compound & space group & case & method & remark & result & experiment \\
\hline
rhombohedral Ge$_{3}$C & R3m & - & GFN1-xTB (tight binding) & without LO-TO splitting & maximum zone-center phonon frequency (no LO-TO splitting) 509 1/cm & - \\
orthorhombic HfVSi$_{4}$ & Amm2 & - & SCAN & - & density of states N(E) averaged over approximately E$_{F}$ ± 0.2 eV 0.551 states/eV per atom & - \\
Ba2TiSnO6 & Fm-3m & +2.4% biaxial strain in the (001) plane, other dimensions held & GLLB-SC & - & computed E$_{gap}$ 4.66 eV & - \\
zinc-blende gallium phosphide & - & uniaxial [110] strain of -1% & DFT (LDA) & - & directionally averaged hole effective mass (harmonic mean) 0.226 m0; ΔE vs. the undeformed cell 0.896 meV atom⁻¹; stress along the uniaxial loading direction (positive for tension) -1.452 GPa & unstrained GaP (sphalerite, F-43m): hole mass = 0.67 m_e \\
rhombohedral yttrium indium oxide (YInO$_{3}$) & R3c & - & DFT-PBEsol & - & directionally averaged hole effective mass (harmonic mean) 2.011 m0; polycrystalline shear modulus in the Voigt-Reuss-Hill approximation 57.04 GPa; VRH Young's modulus 151.8 GPa; stiffness matrix element C11 259.1 GPa; stiffness matrix element C12 144.9 GPa & - \\
trigonal MgZn$_{2}$Te$_{3}$ & P3m1 & -1.6% isotropic strain within the (11$\bar{2}$0) plane & DFT-PBEsol & - & ΔE vs. the undeformed cell 3.854 meV atom⁻¹; average in-plane stress (tensile positive) -1.225 GPa & - \\
tetragonal TaNiGa$_{2}$ & I4/mmm & - & DFT-PBEsol & - & formation energy from the elements -0.02 eV/atom & - \\
monoclinic GeSi$_{3}$O$_{8}$ & C2 & +1% isotropic strain within the (100) plane & DFT (LDA) & - & computed E$_{g}$^dir 4.829 eV & - \\
hexagonal Ta$_{2}$NbN$_{3}$ & P$\bar{6}$ & - & DFT-PBE & - & formation energy from the elements -1.18 eV/atom & - \\
B8 barium oxide & - & -0.5% isotropic strain within the (0001) plane & DFT-PBE & - & wavenumber of the lowest-lying optical phonon at the Brillouin zone centre (negative if imaginary) 75.90 1/cm; orientationally averaged electronic relative permittivity ε$_{r}$,∞ 4.505; direction-averaged n(0) 2.122; refractive index difference n$_{e}$ − n$_{o}$ 0.062 & unstrained BaO (Fm-3m): electronic permittivity = 3.9 (square of refractive index), refractive index = 1.98 (at 589.3 nm, 293 K) \\
tetragonal Li$_{6}$O$_{2}$ClBr & P4/mmm & - & TPSS & - & computed E$_{gap}$ 4.83 eV & - \\
rhombohedral GeSb$_{2}$Se$_{2}$Te$_{2}$ & R$\bar{3}$m & - & DFT-PBEsol & - & volume per atom 26.1 A^3/atom & - \\
tetragonal ZnAl$_{2}$SiO$_{6}$ & P4/mmm & - & DFT-PBEsol & - & mass per unit volume 4.216 g/cm^3; mean nearest-neighbour distance 1.905 Å; a-axis length 3.592 Å; lattice parameter c 7.430 Å; average of the 12 shortest interatomic distances from the Al site 2.577 Å & - \\
tetragonal TiWTe$_{8}$ & P422 & +2.4% isotropic strain within the (001) plane & DFT-PBEsol & - & a-axis length 6.581 Å; lattice parameter c 6.707 Å; mass per unit volume 7.159 g/cm^3; mean nearest-neighbour distance 2.824 Å; shortest W–X distance (X in the first shell) 2.820 Å; first-shell W bond distance (max.) 2.820 Å & - \\
cubic Ba$_{2}$ZrTiO$_{6}$ & Fm$\bar{3}$m & uniaxial [001] strain of +1% & DFT (LDA) & - & computed E$_{gap}$ 2.34 eV & unstrained Ba2ZrTiO6 (alloy, Pm-3m): band gap = 3.3 eV (diffuse reflectance) \\
tetragonal MoTiN$_{2}$ & P4/mmm & at the lattice parameters of ZrTiN$_{2}$ & DFT-PBEsol & - & mean nearest-neighbour distance 2.200 Å; average of the 6 shortest interatomic distances from the Mo site 2.204 Å & - \\
Zr2Co2AsSb & R3m & - & PET-OMat-S (machine-learned potential) & - & volume per atom 17.8 A^3/atom & - \\
Fe3Co3Zn2C2 & P4mm & - & DFT-PBEsol & - & a-axis length 3.706 Å; lattice parameter c 7.418 Å; mass per unit volume 8.133 g/cm^3; mean nearest-neighbour distance 2.000 Å & - \\
double perovskite Cs$_{2}$AgAsCl$_{6}$ & Fm$\bar{3}$m & +2.4% strain along [001], no Poisson relaxation & DFT-PBE & - & mean nearest-neighbour distance 2.801 Å; shortest Cs–X distance (X in the first shell) 3.738 Å; first-shell Cs bond distance (max.) 3.781 Å & - \\
trigonal Si$_{3}$C & P3m1 & +0.8% isotropic strain within the (0001) plane & DFT-r2SCAN & - & volume per atom 15.2 A^3/atom & - \\
cubic neodymium chromite (NdCrO$_{3}$) & Pm$\bar{3}$m & - & r²SCAN+rVV10 & not the ground state & density of states N(E) averaged over approximately E$_{F}$ ± 0.2 eV 1.479 states/eV per atom; spin polarization near the Fermi level 100 %; largest atomic spin magnetic moment 2.924 μ_B & NdCrO3 (Pnma): ordered moment = 2.55 μB (for Cr, 4.2 K) \\
rock-salt yttrium monosulfide & - & - & DFT-PBE & - & density of states N(E) averaged over approximately E$_{F}$ ± 0.2 eV 0.461 states/eV per atom; average band velocity magnitude at E$_{F}$ 8.638 10⁵ m/s; Drude plasma energy ħω_p averaged over directions 6.945 eV; (ρλ)_avg over directions 9.725 10⁻¹⁶ Ω m² & - \\
rhombohedral Sc$_{3}$In$_{2}$N$_{5}$ & R$\bar{3}$m & -0.8% isotropic strain within the (0001) plane & DFT-PBEsol & doubtful: the differences between the cells may be largely numerical noise or rounding & m$_{e}$* 0.35 m0 & - \\
orthorhombic YCr$_{4}$As$_{2}$ & Pnnm & - & DFT-PBE & - & volume per atom 14.9 A^3/atom & - \\